Computed values

hexagonal Pd₃Tl₄Pb₂ in P6/mmm by r²SCAN -> formation energy per atom -0.11 eV per atom
orthorhombic calcium orthogermanate in Cmce by r²SCAN -> formation energy per atom -2.71 eV per atom
RbInO2 in R-3m by r²SCAN -> formation energy per atom -1.74 eV per atom
hexagonal YFe₃Ni₂ in P6/mmm by GGA-PBE -> formation energy per atom -0.15 eV per atom
Sr2PoTe4 in Cmmm by r²SCAN+rVV10 -> formation energy per atom -1.11 eV per atom
triclinic Fe₂(SO₄)₂(OH)·H₂O in P1 by r²SCAN+U -> formation energy per atom -1.50 eV per atom
orthorhombic Ba₄Fe₄O₉ in Cmmm by r²SCAN+U -> formation energy per atom -2.26 eV per atom
Cs2CuRhBr6 in Fm-3m by r²SCAN+rVV10 -> formation energy per atom -1.11 eV per atom
phoenicochroite (basic lead chromate) by r²SCAN -> formation energy per atom -1.67 eV per atom [expt.: formation enthalpy = -1172 kJ/mol (298.15 K, acid solution calorimetry)]
hexagonal Mo₃Si₄O₈S₆ in P6̄2m by r²SCAN+rVV10 -> formation energy per atom -2.13 eV per atom
triclinic Cs₂Ag₂F₁₃ in P1̄ by r²SCAN -> formation energy per atom -1.40 eV per atom
trigonal La₁₀Tl₃I₄ in P31m by r²SCAN -> formation energy per atom -0.78 eV per atom
monoclinic Lu₂CuTiO₆ in P2₁/c by r²SCAN+U -> formation energy per atom -3.13 eV per atom
LiMo2S4F in P-3m1 by r²SCAN+rVV10 -> formation energy per atom -1.51 eV per atom
orthorhombic Y₂Co₂SnC in Immm by r²SCAN -> formation energy per atom -0.39 eV per atom
monoclinic MnFe₄F₁₅ in C2 by r²SCAN+U -> formation energy per atom -2.66 eV per atom
tetragonal Mn₂FeNiBe₄ in P4/mmm by r²SCAN -> formation energy per atom -0.21 eV per atom
cubic TiVF₆ in Fm3̄m by GGA-PBE -> formation energy per atom -3.15 eV per atom
tetragonal lanthanum oxychloride by r²SCAN -> formation energy per atom -3.51 eV per atom [expt.: formation enthalpy = -1014 kJ/mol, or -3.502 eV/atom (powder, average of published experimental values)]
monoclinic Sr₄SiI₂Br₂ in C2/m by r²SCAN+rVV10 -> formation energy per atom -1.61 eV per atom
tetragonal Nb₂Ru in I4/mmm by r²SCAN -> formation energy per atom -0.22 eV per atom
MoFe3Si6 in P-4c2 by r²SCAN -> formation energy per atom -0.11 eV per atom
monoclinic ordered Na₀.₅Li₁.₅S in P2₁/m by r²SCAN+rVV10 -> formation energy per atom -1.42 eV per atom
monoclinic Ba₂GaGeN in P2₁/m by GGA-PBE -> formation energy per atom -0.61 eV per atom
orthorhombic Li₂SiAs₂ in Fdd2 by r²SCAN -> formation energy per atom -0.50 eV per atom
orthorhombic manganese selenite in Pnma by r²SCAN+U+rVV10 -> formation energy per atom -1.44 eV per atom [expt.: MnSeO3 (amorphous): formation enthalpy = -165.9 kcal/mol (298 K, solution calorimetry)]
monoclinic TlNbOCl₄ in C2 by r²SCAN+rVV10 -> formation energy per atom -1.80 eV per atom
CaMg2Ni9 in R-3m by r²SCAN -> formation energy per atom -0.13 eV per atom
RaBa2WO6 in I4/m by HSE06 -> formation energy per atom -2.61 eV per atom
Cu2Sb-type MnZnSb in P4/nmm by r²SCAN+rVV10 -> formation energy per atom -0.13 eV per atom
monoclinic KBeMnF₆ in C2/c by r²SCAN -> formation energy per atom -3.12 eV per atom
rhombohedral NaAl(CO₃)₂ in R3 by r²SCAN -> formation energy per atom -2.06 eV per atom